| formula | symmetry | case | theory | remark | highest optical phonon frequency at Γ [cm⁻¹] | experiment |
|---|---|---|---|---|---|---|
| hexagonal MoNbN₂ | No. 187 | - | MACE-MPA-0 (machine-learned potential) | without LO-TO splitting | 435 | - |
| monoclinic Bi₂Sb₂STe₅ | No. 12 | - | MACE-MPA-0+D3(BJ) (machine-learned potential) | without LO-TO splitting | 182 | - |
| Ir2NiCuAl8 | C222 | - | SevenNet-0 (machine-learned potential) | without LO-TO splitting | 310 | - |
| cubic Rb₂S | - | -2% biaxial strain in the (001) plane | DFT (r2SCAN) | without LO-TO splitting | 157 | - |
| tetragonal LuOI | No. 129 | +1% biaxial strain in the (001) plane | PBE+D3(BJ) | without LO-TO splitting | 520 | - |
| tetragonal Sc₂Pd₃Al₃ | No. 115 | - | MACE-MPA-0 (machine-learned potential) | without LO-TO splitting | 324 | - |
| trigonal ordered W₀.₃₇₅Mo₀.₆₂₅N | No. 156 | - | PET-OMat-S (machine-learned potential) | without LO-TO splitting | 616 | - |
| GeSi3 | P-4m2 | +2% biaxial strain in the (100) plane, other dimensions held | PET-MAD-S 1.6 (machine-learned potential) | without LO-TO splitting | 473 | Si0.75Ge0.25 (diamond-type random alloy, Fd-3m): highest zone-centre phonon = 502 cm⁻¹ (film, 300 K, Raman scattering) |
| trigonal ordered Ge₀.₆₂₅Si₀.₃₇₅ | No. 156 | at 6 GPa | PET-MAD-S 1.6 (machine-learned potential) | without LO-TO splitting | 517 | - |
| hexagonal Zn₂PF | No. 187 | - | SevenNet-l3i5 (machine-learned potential) | without LO-TO splitting | 329 | - |
| orthorhombic ordered W₀.₅Mo₀.₅ | No. 65 | +1% biaxial strain in the (100) plane | EAM (force field) | without LO-TO splitting | 260 | - |
| rhombohedral GeHf₃C₃Sn | No. 160 | - | PET-OMAD-S (machine-learned potential) | without LO-TO splitting | 712 | - |
| MoRu2IrO8 | Cmm2 | - | PET-OMat-S (machine-learned potential) | without LO-TO splitting | 666 | - |
| Ga2Al3As5 | C2 | - | DFT (PBEsol) | without LO-TO splitting | 352 | - |
| Hg2ClI | I4mm | +3% uniaxial strain along [110], other dimensions held | DFT (LDA) | without LO-TO splitting | 244 | - |
| Cs2LiBiBr6 | Fm-3m | - | DFT (PBEsol) | without LO-TO splitting | 205 | - |